Computed values

## monoclinic SnTiSe4 (P2/m), ultrathin sheet, 1 monolayer
PBE+D3(BJ) results
E_vac − EF: 5.7 eV

## AgThPO, (100)-oriented slab, thickness: approx. 8 Å, indexing: ordered cell, substitution: Sn for outermost Th
r2SCAN+SOC results
E_vac − EF: 5.0 eV

## orthorhombic W5Mo (Cmmm)
DFT-PBE results
a: 3.181 Å
cell parameter along the b axis: 13.50 Å
c-axis length: 4.499 Å
mass per unit volume: 17.45 g/cm³
mean nearest-neighbour distance: 2.754 Å
shortest interatomic contact: 2.753 Å

## monoclinic AlGa2Sb2As (Cm)
PET-OMAD-S (machine-learned potential) results
volume: 27 Å^3/atom

## chalcopyrite AlCuS2(110) slab (I-42d), 9.4 Å thin film
DFT-PBE results
ionization energy: 5.5 eV

## tetragonal Ga5CoY (P4/mmm), neutral native cobalt interstitial, 28-site supercell, all Δμ = 0 relative to the elemental phases
DFT-r2SCAN results
remark: doubtful: it includes the strain energy of another functional's geometry
defect formation energy: 0.7 eV

## monoclinic Cd2MgS2Se (Cm), phosphorus replacing sulfur (next to 3 Cd and 1 Mg), at a (11-20) biaxial strain of -2.4% (ordered structure's axes), site fraction 1/8
DFT-PBE results
remark: doubtful: the moment doesn't fit the electron count, so bands are partly filled on this k-mesh
net μ_spin per cell: 0.775 μ_B
highest spin magnetic moment among all atomic sites: 0.317 μ_B

## orthorhombic NiFe3P2(100) slab (Pmn2_1), 3.5 Å thin film
DFT-PBEsol results
net magnetization: 1.0 Bohr magnetons per atom

## HfWN2 (P-6m2), neutral W vacancy, 36-atom cell, from the pure elements
DFT-PBE results
defect formation energy: -0.8 eV

## trigonal NbTaHfC3 (P3m1), neutral vacant niobium site, 24-atom simulation cell
DFT (LDA) results
electronic density of states near the Fermi level (within about 0.4 eV): 0.267 states/eV per atom

## orthorhombic SnZrSrBaO6 (Pmmm)
rigid-ion Morse (force field) results
remark: doubtful: the cell and its end members may not have kept one structure
E_mix (ref. Ba2ZrSnO6 and Sr2ZrSnO6, both P4/mmm): 0.452 meV atom⁻¹

## Zn2PI, neutral vacant zinc site (3-fold site) in a sheet, 36-atom simulation cell
DFT-HSE06 results
calculated maximum bandgap in the neighbourhood of the Fermi energy: 1.010 eV
calculated occupied-unoccupied gap: 0.762 eV
net μ_spin per cell: 2 μ_B
highest spin magnetic moment among all atomic sites: 0.240 μ_B

## D022 Al3Zr (I4/mmm), gallium replacing aluminum (site 2 of 2), 1 in every 27 substituted
PET-OMAD-S (machine-learned potential) results
energy of substitution: -0.1 eV

## γ-GaSe, ultrathin sheet, thickness of 3 layers
DFT-r2SCAN results
calculated Eg (direct): 1.706 eV
lab value: GaSe (R3m): band gap = 2.3 eV (film, doped, 3 layers, 77 K, Scanning tunnelling spectroscopy)

## monoclinic ordered MgGe0.5Si0.5N2 (Pc), carbon replacing nitrogen (site 3 of 4), 1 in every 16 substituted
DFT-PBE results
energy of substitution: 3.8 eV

## monoclinic ordered Mg0.5Zn0.5O (Cm)
MACE-MPA-0+D3(BJ) (machine-learned potential) results
volume: 12 Å^3/atom